Simulation summary

According to r²SCAN, B32 LiZn has a G of 30 GPa and a Young's modulus (Y) of 74 GPa.
At the G₀W₀@r²SCAN level, LiGe<sub>2</sub>N<sub>3</sub> (Cmc2<sub>1</sub>, No. 36) shows a computed G₀W₀ gap of 4.82 eV. Experimentally, it has a band gap of 4.16 eV.
At the PBE0 level, Ba<sub>8</sub>Sr<sub>23</sub>ScO<sub>32</sub> (P4/mmm, No. 123) shows a total magnetic moment per atom of 0.0 μB per atom.
At the r²SCAN level, Fe<sub>3</sub>Co<sub>3</sub>Sn<sub>2</sub> (Pmmm, No. 47) shows a largest local moment of 3.10 μB, a μ<sub>0M</sub> of 1.34 T, a magnitude of the spin polarization at the Fermi level of 11 % and an energy by which FM order is favored over the best competing order of 83 meV per magnetic atom.
At the r²SCAN level, Ca<sub>2</sub>Pt<sub>2</sub>Sb (C2/c, No. 15) shows a density of 8.82 g/cc, an energy relative to competing phases of 22 meV/atom, a cohesive energy E<sub>c</sub> of 4.69 eV atom⁻¹ and a Fermi-level density of states of 0.39 per eV per atom.
According to r²SCAN, a dilute F solute in HfTaN2 (Pbcm) has a heat of solution of fluorine on the nitrogen sublattice of -1.21 eV, a ΔH<sub>sol</sub>(F on N site) at saturation of 3.50 eV and a relaxation volume of F on the N site of 3.6 Å³.
According to r²SCAN, MnFeB<sub>2</sub> (Amm2, No. 38) has a lowest E<sub>f</sub> (antisite pair) of 0.12 eV.
At the r²SCAN level, the MgPtIn(110) surface (F-43m, No. 216) shows a work function φ of 4.0 eV.
At the r²SCAN level, SrLaN<sub>4</sub> (C2, No. 5) shows a surface energy γ of the lowest-energy face in its most stable termination at the nitrogen-rich limit of 0.39 J m-2 and an electron work function for the energetically most favorable surface orientation and termination in the nitrogen-rich limit of 3.17 eV.
At the BEEF-vdW, on RPBE's structures level, the BaNi<sub>3</sub>Si<sub>2</sub>(0001) surface (P6<sub>3</sub>/mmc, No. 194) shows an energy of adsorption E<sub>ad</sub> of hydrogen at the BEEF-vdW level of -0.37 eV, an E<sub>ads</sub> of CO (BEEF-vdW) of -1.30 eV and a ΔE_H* − ΔE_CO* (BEEF-vdW) of 0.93 eV.
At the r²SCAN level, HfZrN (Pmn2<sub>1</sub>, No. 31) shows a total magnetic moment per atom of 0.0 μB per atom.
According to r²SCANh, orthorhombic CaZrO3 (Pnma) has an atomic volume of 13 Å3/atom. Experiment gives it a volume of 12.87 Å³/atom (diffraction).